r2SCAN gives the (11-20) surface plane of rhombohedral ordered Mg₀.₅Zn₀.₅O (space group R3m, No. 160) (4.9 Å film) an ionization potential of 5.64 eV.

HSE06 gives the (100) surface of SrBiO2Br (space group Cmcm) (8.8 Å film) an ionization potential of 6.51 eV.

r²SCAN+rVV10 gives a sheet of brucite H2MgO2 (space group P-3m1) (2 layers) an ionization potential of 4.74 eV.

LAK predicts that the (11-20) surface plane of rhombohedral Pb₅S₂Se₂Te (space group R-3m, No. 166) (8.6 Å film) has an ionization potential of 4.79 eV.

PBEsol predicts that the (100) surface of YSc2InN4 (space group I4/mmm) (9.3 Å film) has an ionization potential of 3.74 eV.

rev-vdW-DF2 gives a free-standing 2D crystal of monoclinic ordered Sb₂S₁.₅Te₁.₅ (space group Cm, No. 8) (1 layer) (remark: doubtful) an ionization potential of 5.97 eV.

PBEsol predicts that the (010) surface plane of monoclinic Na₂Zn₂S₃ (space group P2₁/c, No. 14) (7.1 Å film) has an ionization potential of 4.83 eV.

r2SCAN predicts that the (010) surface plane of monoclinic SiGe₂N₄ (space group P2₁/m, No. 11) (7.6 Å film) has an ionization potential of 6.09 eV.

PBE gives the (110) surface plane of tetragonal silver indium sulfide (8.4 Å film) an ionization potential of 5.85 eV.

r²SCAN+D4 predicts that a free-standing 2D crystal of monoclinic Sb₃GaSe₄Te₂ (space group Cm, No. 8) (1 layer) (remark: doubtful) has an ionization potential of 4.65 eV.

HSE06 gives the (110) surface plane of CsCl-type rubidium iodide (15.4 Å film) an ionization potential of 5.62 eV. When RbI (Fm-3m) is measured, the ionisation energy is 7.12 eV (photoelectric threshold).

PBEsol+D3(BJ) gives the (010) surface plane of orthorhombic ordered Mg₀.₂₅Zn₀.₇₅O (space group Amm2, No. 38) (7.9 Å film) an ionization potential of 5.92 eV.

PBEsol predicts that the (11-20) surface plane of rhombohedral CuTaO₃ (space group R-3c, No. 167) (10.3 Å film) has an ionization potential of 5.76 eV.

HSE06@PBE predicts that the (110) surface plane of tetragonal ordered Sn₀.₅Ge₀.₅O₂ (space group I4₁md, No. 109) (9.4 Å film) has an ionization potential of 9.34 eV.

PBEsol gives the (100) surface plane of orthorhombic tantala (Ta₂O₅) (space group Cmmm, No. 65) (9.7 Å film) an ionization potential of 6.17 eV.

LDA+SOC predicts that a sheet of γ-GaSe (space group R3m) (3 layers) has an ionization potential of 5.47 eV. In experiments on GaSe (P-6m2), the ionisation energy is 5.4 eV (ultraviolet photoemission in ultrahigh vacuum).

PBE predicts that a slab cut parallel to the (11-20) plane of cadmium silicon phosphide (CdSiP₂) (about 8 Å thick (on the ordered crystal's own axes), with As for the outermost P) has an ionization potential of 5.00 eV.

PBE predicts that the (010) surface plane of orthorhombic GaAl₂P₃ (space group Imm2, No. 44) (11.6 Å film) has an ionization potential of 5.47 eV.

PBEsol gives the (100) surface of Ga2Al3Sb5 (space group C2) (14.5 Å film) an ionization potential of 4.57 eV.

PBE predicts that the (11-20) surface plane of rhombohedral ordered Ge₀.₂₅Si₀.₇₅ (space group R3m, No. 160) (9.7 Å film, hydrogen-capped) has an ionization potential of 4.63 eV.

LDA gives the (11-20) surface plane of α-germanium telluride (16.6 Å film) an ionization potential of 4.88 eV.

LDA predicts that the (11-20) surface plane of aluminum nitride (AlN) (6.2 Å film) has an ionization potential of 6.08 eV. In the lab, AlN (P63mc) shows an ionisation energy of 9.5 eV (air-exposed epitaxial film, unchanged after sputter and anneal, synchrotron ARUPS).

LDA gives the (010) surface plane of monoclinic Ge₅SSe₂Te₂ (space group Cm, No. 8) (4.0 Å film) an ionization potential of 5.15 eV.

PBEsol predicts that the (110) surface of zinc-blende GaP (space group F-43m) (3.8 Å film) has an ionization potential of 5.57 eV. Experimentally, it has an ionisation energy of 5.98 eV (single crystal, (110) face, 1x1 surface).

PBE0@PBE predicts that a sheet of α-GeSe (space group Pnma) (2 layers) has an ionization potential of 5.21 eV. Measurements on GeSe (orthorhombic (GeS-type, Pnma)) find an ionisation energy of 5.47 eV (photoemission).

HSE06+D3(BJ) gives the (110) surface plane of monoclinic LiAsSe₂ (space group C2/m, No. 12) (5.4 Å film) an ionization potential of 5.41 eV.

HSEsol predicts that a free-standing 2D crystal of rhombohedral Sb₂SeTe₂ (space group R3m, No. 160) (2 layers) (remark: doubtful) has an ionization potential of 4.63 eV.

PBEsol gives a (11-20) film of CdHgS2 (about 8 Å thick, with Te for the outermost S) an ionization potential of 5.43 eV.

optB86b-vdW predicts that the (11-20) surface plane of rhombohedral InGaMgO₄ (space group R3m, No. 160) (8.3 Å film) has an ionization potential of 6.12 eV.

PBE0+D3(BJ)-ATM gives a sheet of GaS (space group R-3m) (1 layer) an ionization potential of 7.22 eV. In experiments on GaS (P63/mmc), the ionisation energy is 6.5 eV.

r2SCAN gives the (11-20) surface plane of trigonal CdHgSSe (space group P3m1, No. 156) (4.2 Å film) an ionization potential of 6.02 eV.

HSE06@PBE predicts that the (110) surface plane of half-Heusler lithium zinc nitride (10.3 Å film) has an ionization potential of 4.63 eV.